First-principles data

| formula | symmetry | system | method | volume [Å³/atom] | experiment |
|---|---|---|---|---|---|
| AgPd2Sb2 | P-3m1 | at 2 GPa | GGA-PBE | 20.1 | - |
| WC-type vanadium mononitride | - | - | r2SCAN+rVV10 | 8.5 | VN (Fm-3m): volume 8.82 Å³/atom (293 K, diffraction) |
| AlInN3Y | P4mm | pressurized to 12 GPa | GGA-PBEsol | 11.4 | - |
| GaAlNAs | P3m1 | - | GGA-PBE | 17.1 | - |